BiSbBr6 (space group C2) / DFT-LDA / directionally averaged hole effective mass (harmonic mean): 2.099 m_0 / G_VRH: 6.97 GPa / VRH Young's modulus: 18.28 GPa / highest Gamma-point phonon wavenumber of the calculated cell: 190.1 1/cm
(11-20) SnCdP2 surface (space group P3m1), t_film = 8.3 Å / WC / electron affinity: 4.39 eV [experiment: SnCdP2 (chalcopyrite, I-42d): electron affinity 4.41 eV]
(11-20) NbTi2ZrN4 surface (space group R3m), t_film = 7.7 Å / DFT (PBE) / DOS near EF (about ±0.2 eV): 0.493 states/eV per atom
NiSi (space group Pmmn) / DFT (PBEsol) / V/N: 11.3 Å³ per atom [experiment: NiSi (Pnma): volume 12.10 Å³/atom (diffraction)]
InCl (space group Cmcm) / DFT (PBEsol) / V/N: 27.4 Å³ per atom [experiment: InCl (P213): volume 29.56 Å³/atom (diffraction)]
TlPd5As (space group P4/mmm), neutral V_Tl center, pure-element reservoirs, 28-atom supercell / DFT (PBE) (remark: doubtful: it includes the strain energy of another functional's geometry) / E_form: 2.03 eV
VZr3O8 (space group Immm) / DFT (PBE) / V/N: 12.3 Å³ per atom
Nb5TaAs6 (space group P-6m2), neutral V_Nb center (site 2 of 3), pure-element reservoirs, 36-atom supercell / SevenNet-l3i5 (machine-learned potential) / E_form: 2.17 eV
(100) Pd2CaSi2 surface (space group I4/mmm), t_film = 4.2 Å / MACE-MPA-0 (machine-learned potential) / E_surf: 1.02 J/m2
Mo4Ti (space group I4/m) / DFT (PBE) / cell length a: 7.067 Å / lattice parameter c: 3.152 Å / density ρ: 9.107 g/cm3 / average nearest-neighbor distance: 2.727 Å / minimum distance between any two atoms: 2.720 Å
AlScYLaO6 (space group R3) / DFT (PBE) / Debye temperature (elastic): 563.7 K
L11 PtCu (space group R-3m), (11-20) surface, 6.8 Å film / DFT (PBE) / electron work function: 4.65 eV
SnGeSiN4 (space group Cc), Nb_Sn center, on 1 of 4 sublattice sites / DFT (PBEsol) (remark: doubtful) / largest local spin magnetic moment μ_spin: 0.436 Bohr magnetons
InAlB3N5 (space group Cm) / DFT (PBEsol) / V/N: 8.2 Å³ per atom
AlGaNSb (space group P2221) / HSE03 / computed bandgap energy: 0.00 eV
(001) MnP-type RuAs surface, t_film = 12.7 Å / DFT (PBEsol) / DOS near EF (about ±0.2 eV): 0.676 states/eV per atom
(010) Sn2CuAu surface (space group Imm2), t_film = 16.0 Å / DFT (PBE) / DOS near EF (about ±0.2 eV): 0.518 states/eV per atom
(100) ordered Hf0.5Zr0.5Se2 surface (space group I-4m2), t_film = 7.9 Å / DFT (PBE) (remark: doubtful: it includes the strain energy of another functional's geometry) / E_surf: 0.26 J/m2
TiHfGe2Te8 (space group Cm), 2D form, layer count 1 / rVV10 / ionization energy: 4.80 eV
Sc2AlN3 (space group P-3m1), O substituting for N (next to 3 Al and 3 Sc), 1 in 12 / DFT (PBEsol) / computed widest band gap in the vicinity of the Fermi level: 0.400 eV / computed energy of the lowest unoccupied state relative to the highest occupied state: 0.000 eV
Sb2Se3, neutral Sb_Se center (3-fold site) in a sheet, Se-rich limit, 35-atom supercell / SevenNet-l3i5 (machine-learned potential) / E_form: 1.42 eV
TaSbNbVO10 (space group Pm) / DFT (PBEsol) / E_f: -2.18 eV/atom
Sn2S2SeTe (space group P1), neutral Se_Sn center (site 3 of 4), supercell of 24 atoms / rVV10 / DOS near EF (about ±0.4 eV): 0.257 states/eV per atom
CoFe (space group P-3m1), under +1.5% of biaxial strain in the (0001) plane / DFT (PBEsol) (remark: not the ground state) / cell length a: 2.485 Å / lattice parameter c: 7.680 Å
ordered W0.5Mo0.5 (space group Cmmm) / EAM (force field) / V/N: 15.8 Å³ per atom
C14 YMg2, neutral Y_Mg center (site 2 of 2), Y-rich limit, 36-atom supercell / DFT (PBE) (remark: doubtful: it includes the strain energy of another functional's geometry) / E_form: 0.50 eV
MgSiO3 (space group R3c) / r2SCAN meta-GGA / cell length a: 4.825 Å / lattice parameter c: 12.43 Å
ZnCdMgO3 (space group P3m1), neutral V_Mg center, supercell of 24 atoms / AM05 / net spin magnetic moment per cell: 2 Bohr magnetons / largest local spin magnetic moment μ_spin: 0.487 Bohr magnetons
ZnTaB4 (space group Pmmm), Cd_Zn center, on 1 of 4 sublattice sites / DFT (PBE) / cell length a: 3.080 Å / unit-cell edge length b: 3.408 Å / lattice parameter c: 5.359 Å / mean dopant-site bond length (CN = 12): 2.513 Å / relative change in mean atomic volume: 2.495 %
(100) ordered W0.5Mo0.5Si2 surface (space group Cmmm), t_film = 9.0 Å / rSCAN / electron work function: 4.35 eV
SC16 GaAs / DFT-LDA / cell length a: 6.890 Å
Zn2GeS4 (space group I-42m), (101) surface, 9.3 Å film / HSE06@PBE / computed Eg (direct): 3.782 eV